First-principles data

Cs2PbSnI6 [P4/m, No. 83] (-2.4% biaxial strain in the (001) plane) was studied in DFT (PBEsol), where its strain component in the direction normal to (001) equals 1.169 %.
Ga2Al3P5 [I-4m2, No. 119] was studied in BLYP+D3(BJ), where its calculated direct band gap equals 1.818 eV.
FeCo2O4 [Imma] was studied in PBE+U, where its total magnetic moment per atom equals 0.29 μB/atom. Measurements on FeCo2O4 (spinel, Fd-3m) find a saturation moment per atom of 0.143 μB.
Within Tersoff (force field), GeSi5 [P3m1] (+2% uniaxial strain along [0001]) is found to have a strain energy of 4.153 meV atom⁻¹ and a σ (uniaxial, tension positive) of 3.257 GPa.
Within DFT (PBEsol), L12 Pt3Pb [Pm-3m] is found to have a cell volume per atom of 16.8 Å³/atom. Experiment gives it a volume of 16.71 Å³/atom (diffraction).
Within DFT (PBE), NiSi2 [Fm-3m, No. 225] is found to have an electronic DOS in a window of about ±0.2 eV centered on the Fermi energy of 0.305 states/eV per atom and an avg. Fermi velocity vF of 6.850 10⁵ m/s.
Within DFT-LDA, In2AlSb3 [P3m1, No. 156] (-1% uniaxial strain along [11-20]) is found to have a cell volume per atom of 31.3 Å³/atom.
Within r2SCAN meta-GGA, GeSb2Se4 [R-3m, No. 166] (remark: doubtful) is found to have an electronic DOS in a window of about ±0.2 eV centered on the Fermi energy of 0.216 states/eV per atom.
Within DFT (PBEsol), InGa2SbAs2 [P3m1] is found to have a cell volume per atom of 26.5 Å³/atom.
Within DFT (PBE), Mn3Ga [P21/m, No. 11] (+1% biaxial strain in the (010) plane, other dimensions held) (remark: doubtful: the run may have ended in a false, metastable or unconverged electronic or spin state) is found to have a total magnetic moment per atom of 0.00 μB/atom. As measured, unstrained Mn3Ga (D022, I4/mmm) has a saturation moment per atom of 0.26 μB.
Within DFT-LDA, t-Se is found to have a calculated direct band gap of 0.416 eV. Experimentally, Se (P3221) has a smallest direct gap of 1.95 eV (at an unstated temperature).
Cd5Pb3Te8 [Cm] (on the lattice of Cd5Hg3Te8) was studied in DFT (PBE), where its calculated band-gap energy equals 0.68 eV.